Calculated properties

Compound  Space group  System  Functional  Remark  Result  experiment
PbSnLa$_2$O$_2$  P4mm  -  BEEF-vdW  doubtful  density of states N(E) averaged over approximately E$_F$ ± 0.4 eV 0.321 states/eV per atom  -
Al$_8$Pt$_3$Hg  Pm$\bar{3}$m  -  HSE06  doubtful  density of states N(E) averaged over approximately E$_F$ ± 0.4 eV 0.341 states/eV per atom  -
NiPt3Si8  Pm-3m  -  r²SCAN  -  density of states N(E) averaged over approximately E$_F$ ± 0.4 eV 0.279 states/eV per atom  -
PdV  P2/m  -  r²SCAN  doubtful: the cells may differ in a second way, such as a distortion that only some of them made, so their differences needn't come from the stated change  density of states N(E) averaged over approximately E$_F$ ± 0.4 eV 0.944 states/eV per atom; highest phonon frequency at q = 0 for the cell used in the calculation 256.8 cm^-1  -
NiLaN$_2$  P4/mmm  -  LDA  -  density of states N(E) averaged over approximately E$_F$ ± 0.4 eV 0.894 states/eV per atom  -
MoV$_3$S$_5$Se$_3$  P3m1  -  MS-PBEl  -  density of states N(E) averaged over approximately E$_F$ ± 0.4 eV 0.188 states/eV per atom; spin polarization P close to the Fermi level -47.06 %; highest spin magnetic moment among all atomic sites 1.012 Bohr magnetons  -
ordered Hf$_{0.5}$Zr$_{0.5}$H$_2$  P4/mmm  -  HSE06  -  density of states N(E) averaged over approximately E$_F$ ± 0.4 eV 0.164 states/eV per atom  -
AuRhTa$_2$  P4/mmm  -  HSE06  -  density of states N(E) averaged over approximately E$_F$ ± 0.4 eV 0.470 states/eV per atom; highest phonon frequency at q = 0 for the cell used in the calculation 210.2 cm^-1; energy of mixing ΔE$_{mix}$ (reference states: TaRh and TaAu, both in space group P4/mmm) -11.48 meV/atom  -
Mn3CuN  P-4m2  -  r²SCAN  -  density of states N(E) averaged over approximately E$_F$ ± 0.4 eV 0.516 states/eV per atom; highest phonon frequency at q = 0 for the cell used in the calculation 672.3 cm^-1; highest spin magnetic moment among all atomic sites 3.362 Bohr magnetons  Mn3CuN (tetragonal, P4/mmm): ordered moment 1.12 μB (for Mn, Mn III site, approximate)
GaRh$_6$Mo  P4/mmm  -  PBEsol  -  density of states N(E) averaged over approximately E$_F$ ± 0.4 eV 0.734 states/eV per atom; arithmetic mean of the Voigt and Reuss shear moduli 141.4 GPa; polycrystalline Young's modulus (Hill) 361.9 GPa; c$_{11}$ 492.9 GPa; c$_{12}$ 115.8 GPa; c$_{13}$ 205.1 GPa  -
ScFe$_2$CrN  P4/mmm  -  r²SCAN  -  density of states N(E) averaged over approximately E$_F$ ± 0.4 eV 0.566 states/eV per atom; spin polarization P close to the Fermi level -1.75 %; highest spin magnetic moment among all atomic sites 2.170 Bohr magnetons  -
CuGeSb  P213  -  r²SCAN  doubtful  density of states N(E) averaged over approximately E$_F$ ± 0.4 eV 0.406 states/eV per atom  -
PtNiBa$_4$  P2/m  -  r2SCAN+rVV10  -  density of states N(E) averaged over approximately E$_F$ ± 0.4 eV 0.629 states/eV per atom; energy of mixing ΔE$_{mix}$ (reference states: Ba$_2$Pt and Ba$_2$Ni, both in space group R$\bar{3}$m) 3.637 meV/atom  -
RhSi2  I4/mcm  -  PBEsol  -  density of states N(E) averaged over approximately E$_F$ ± 0.4 eV 0.317 states/eV per atom; highest phonon frequency at q = 0 for the cell used in the calculation 440.4 cm^-1  -
Ga$_4$Ni$_3$CoGe$_4$  I$\bar{4}$2m  uniaxially strained by -3.6% along [110]  HSE06  -  density of states N(E) averaged over approximately E$_F$ ± 0.4 eV 0.305 states/eV per atom; ΔE vs. the undeformed cell 9.816 meV/atom; uniaxial stress σ (positive in tension) -6.085 GPa  -
ZrTi3N2  Imma  -  AM05  -  density of states N(E) averaged over approximately E$_F$ ± 0.4 eV 0.529 states/eV per atom  -
Nb$_2$TaS$_6$  Cm  -  LDA  -  density of states N(E) averaged over approximately E$_F$ ± 0.4 eV 0.688 states/eV per atom; energy of mixing ΔE$_{mix}$ (reference states: TaS$_2$ and NbS$_2$, both in space group R3m) -0.545 meV/atom  -
Zr3Ti3MnCo2Pd3  Cmm2  -  BEEF-vdW  -  density of states N(E) averaged over approximately E$_F$ ± 0.4 eV 0.984 states/eV per atom; energy of mixing ΔE$_{mix}$ (reference states: ZrTiCoPd and ZrTiMnPd, both in space group P4mm) 7.655 meV/atom  -
SnVZr  I4/mmm  -  r²SCAN  -  density of states N(E) averaged over approximately E$_F$ ± 0.4 eV 0.662 states/eV per atom; highest phonon frequency at q = 0 for the cell used in the calculation 276.0 cm^-1  -
Ti6Al3CN2  C2/m  -  r2SCAN-L  -  density of states N(E) averaged over approximately E$_F$ ± 0.4 eV 0.486 states/eV per atom  -
Be$_3$Fe  P4/mmm  uniaxial [110] strain of +1.6%, laterally clamped  WC  not the ground state  density of states N(E) averaged over approximately E$_F$ ± 0.4 eV 0.525 states/eV per atom; highest spin magnetic moment among all atomic sites 1.052 Bohr magnetons  -
HgCu$_2$CdBa  F222  -  PBEsol  -  density of states N(E) averaged over approximately E$_F$ ± 0.4 eV 0.510 states/eV per atom; highest phonon frequency at q = 0 for the cell used in the calculation 181.6 cm^-1  -
InRu$_2$Hf  Immm  -  optB88-vdW  -  density of states N(E) averaged over approximately E$_F$ ± 0.4 eV 0.948 states/eV per atom  -
Mg$_4$Sr$_2$Ba$_2$Si$_3$Ge  I4mm  -  HSE06  -  density of states N(E) averaged over approximately E$_F$ ± 0.4 eV 0.070 states/eV per atom  -
CrAu4  C2/m  +3% biaxial strain in the (001) plane  HSE06  -  density of states N(E) averaged over approximately E$_F$ ± 0.4 eV 0.277 states/eV per atom; highest spin magnetic moment among all atomic sites 4.110 Bohr magnetons; ΔE vs. the undeformed cell 13.60 meV/atom; average in-plane stress (σ$_{xx}$ + σ$_{yy}$)/2 (tensile > 0) 4.147 GPa  unstrained CrAu4 (Au4X structure, I4/m): ordered moment 3.2 μB (for Cr, literature magnetic measurement)
TaNb3V4Al4  Pmm2  +1% biaxial strain in the (001) plane, other dimensions held  WC  -  density of states N(E) averaged over approximately E$_F$ ± 0.4 eV 0.912 states/eV per atom  -
V3Ag2  Fmmm  -  r2SCAN+SOC  -  density of states N(E) averaged over approximately E$_F$ ± 0.4 eV 0.774 states/eV per atom  -
Gd$_2$BaO$_3$  C2/m  -  PBEsol+U+SOC  -  density of states N(E) averaged over approximately E$_F$ ± 0.4 eV 0.350 states/eV per atom; highest spin magnetic moment among all atomic sites 6.873 Bohr magnetons; maximum absolute local orbital moment 0.002 Bohr magnetons  -
ordered LaAs$_{0.5}$Sb$_{0.5}$  R$\bar{3}$m  -  rev-vdW-DF2  -  density of states N(E) averaged over approximately E$_F$ ± 0.4 eV 0.202 states/eV per atom  -
InPt$_3$  R$\bar{3}$m  -  PBEsol  -  density of states N(E) averaged over approximately E$_F$ ± 0.4 eV 0.674 states/eV per atom  -
BaSr3Pd4Ag2  C2  -  r²SCAN  -  density of states N(E) averaged over approximately E$_F$ ± 0.4 eV 0.353 states/eV per atom; highest phonon frequency at q = 0 for the cell used in the calculation 152.8 cm^-1; energy of mixing ΔE$_{mix}$ (reference states: Sr$_2$Pd$_2$Ag and Ba$_2$Pd$_2$Ag, both in space group Immm) 3.461 meV/atom  -
Cd3HgSb4As4  R3m  +3% biaxial strain in the (0001) plane  r2SCAN-L  -  density of states N(E) averaged over approximately E$_F$ ± 0.4 eV 0.323 states/eV per atom; average in-plane stress (σ$_{xx}$ + σ$_{yy}$)/2 (tensile > 0) 1.565 GPa  -